Computed values

Within LDA, Nb2S5 (niobium sulfide) (space group I4/mmm) is found to have a cell volume per atom of 33 Å³/atom. Ge3 Pt8 Si5 (space group Pm) (-1% uniaxial strain along [100]) was studied in PBE, where its cell volume per atom equals 16 Å³/atom. Within PBEsol, the Mg-Ag-Au-Zn compound Mg5AgAuZn5 (space group Pm) (-0.5% biaxial strain in the (010) plane) is found to have a cell volume per atom of 18 Å³/atom. monoclinic Ag2CO3 (-0.8% uniaxial strain along [010]) was studied in r2SCAN, where its cell volume per atom equals 12 Å³/atom. In experiments on unstrained Ag2CO3 (P21/m), the volume is 12.57 Å³/atom (diffraction).